trigonal GeSi5 (P-3m1) (-1% [0001] uniaxial strain) was studied in LDA (remark: doubtful: the gap is so narrow that the bands may be inverted), where its mean electron mass equals 0.27 electron masses.

Within HSE06, ZrTi2SnS8 (P3m1) is found to have a calculated band gap of 1.3 eV.

Within vdW-DF3-opt1, beta-HgS (F-43m) is found to have a volume of 26 Å³ per atom. In the lab, it shows a volume of 25.05 Å³/atom (diffraction).

Within PBEsol, TaV2 (Cmmm) is found to have an energy of formation of 0.0 eV per atom.